crystal  space group  case  functional  remark  result  observed
MgScHf  I4mm, No. 107  -  HSEsol  -  theoretical band gap 0.0 eV  -
KCuCl2  I-42d, No. 122  -0.75% biaxial strain in the (001) plane  HSE06  -  theoretical band gap 3.1 eV  -
MgAg2SiSe4  I-42m  +3% uniaxial strain along [001]  N12-SX  -  volume 25 Å³ per atom  -
Ba2LaTaO6  C2/m, No. 12  -  HSE06+BSE  doubtful  binding energy of the lowest direct exciton 0.604 eV; refractive index at 589 nm with excitons 2.185  -
VPtNi  P-6m2, No. 187  -  PBEsol  without LO-TO splitting  top optical phonon 290 cm⁻¹  -
zincblende gallium(III) antimonide  F-43m, No. 216  -  HSE06  -  theoretical band gap 0.8 eV  band gap 0.7 eV (sphalerite)
HfNbSn  I4mm, No. 107  -  OFR2  -  density of states within about 0.2 eV of the Fermi level 0.928 states/eV per atom; mean Fermi velocity 2.466 10⁵ m/s  -
Ag2AlGaSSe3  P1  -  PBEsol  -  energy of formation -0.5 eV per atom  -
SrSbO3  R-3  -  r2SCAN  doubtful: two programs disagree under PBEsol  theoretical band gap 1.6 eV  -
potassium hexafluoroarsenate(V)  R-3, No. 148  +3% uniaxial strain along [0001]  PET-OMat-S (machine-learned potential)  -  volume 16 Å³ per atom  unstrained KAsF6 (R-3): volume 14.17 Å³/atom (291 K, diffraction)
ruthenium dinitride  Pnnm, No. 58  +4.5% uniaxial strain along [001]  LDA (VWN)  doubtful: the average over energy may be far from the value at the Fermi level itself, and can even change the other way  density of states within about 0.2 eV of the Fermi level 0.516 states/eV per atom  -
CaNiZnSi2  I-4m2, No. 119  -  HSE12s  -  bulk modulus 96 GPa  -
Nb5Cr  P4/mmm  -  WC  -  density of states within about 0.2 eV of the Fermi level 1.329 states/eV per atom  -
Cd2Zr3O8  C2/m, No. 12  -2.4% uniaxial strain along [001]  PBEsol  -  lowest optical phonon at the zone centre (negative if imaginary) 85.58 cm⁻¹; mean electronic relative permittivity 4.566; long-wavelength refractive index (mean over directions) 2.137  -
Cu2HfSe3  P21/m, No. 11  -  PET-OMat-S (machine-learned potential)  -  volume 22 Å³ per atom  -
Y2SSe2  Immm  -  r2SCAN  -  theoretical band gap 1.5 eV  -
Cd3HgZn2Te6  Cm, No. 8  +3% biaxial strain in the (100) plane, other dimensions held  PBEsol  -  energy relative to the unstrained cell 15.73 meV/atom; mean in-plane stress, positive in tension 2.455 GPa  -
yttrium vanadate  I41/amd, No. 141  -4.5% biaxial strain in the (001) plane, other dimensions held  PBEsol+U  -  energy relative to the unstrained cell 59.19 meV/atom; mean in-plane stress, positive in tension -18.10 GPa  -
Nb5In3  Cmmm, No. 65  -  HSE06  without LO-TO splitting  top optical phonon 248 cm⁻¹  -
Ni2CuGa  P4/mmm, No. 123  -  PBEsol  -  elastic constant C33 244.6 GPa; elastic constant C44 127.0 GPa; Poisson's ratio (Hill average) 0.308; longitudinal speed of sound in a polycrystal 5.736 km/s; transverse speed of sound in a polycrystal 3.019 km/s; elastic Debye temperature 448.8 K  -
CsEuS2  P63/mmc  -  PBEsol  -  density of states within about 0.2 eV of the Fermi level 1.079 states/eV per atom; spin polarisation near the Fermi level 99.99 %; largest spin moment on one atom 6.301 μB  -
WReS3Te  P3m1  +3.38% shear strain between [0001] and [1-100]  rVV10  -  lowest optical phonon at the zone centre (negative if imaginary) 15.78 cm⁻¹  -
CuInSiS4  I-4  -0.5% biaxial strain in the (001) plane  PBEsol  -  static permittivity 10  -
YNiGe  P4/nmm, No. 129  -  r2SCAN  -  density 6.629 g/cm³; mean distance to the nearest neighbour 2.589 Å; lattice constant a 4.143 Å; lattice constant c 6.428 Å; mean distance from the Y site to its 10 nearest neighbours 2.989 Å  -
LaYAg2  Amm2, No. 38  -  r2SCAN+SOC  -  density of states within about 0.2 eV of the Fermi level 0.907 states/eV per atom; mean Fermi velocity 2.875 10⁵ m/s  -
CuNb2Sb3  P-4m2, No. 115  +1.5% uniaxial strain along [001], other dimensions held  r2SCAN+SOC  -  density of states within about 0.2 eV of the Fermi level 0.567 states/eV per atom; energy relative to the unstrained cell 3.207 meV/atom; uniaxial stress, positive in tension 3.318 GPa  -
barium aluminum oxide  Ama2, No. 40  -  HSE06  -  volume 15 Å³ per atom  BaAl2O4 (P6322): volume 14.82 Å³/atom (diffraction)
Hf2PtS4Se2  C2/m  -  HSE06+D3(BJ)  -  energy of formation -1.3 eV per atom  -
Mg3ZnSe4  P-43m  -  PBEsol  -  energy of formation -1.1 eV per atom  -
AlZr6Sn  P-6m2  -  r2SCAN  -  resistivity at 300 K 71 μΩ cm  -
LuInSe2  Amm2, No. 38  -  PBEsol  -  shear modulus (Hill average) 36.77 GPa; Young's modulus (Hill average) 92.33 GPa; Poisson's ratio (Hill average) 0.255; longitudinal speed of sound in a polycrystal 3.693 km/s; transverse speed of sound in a polycrystal 2.117 km/s; elastic Debye temperature 247.4 K  -
Pt4AgTiCu4  Pmmm, No. 47  -3% biaxial strain in the (100) plane  LDA  -  theoretical band gap 0.0 eV  -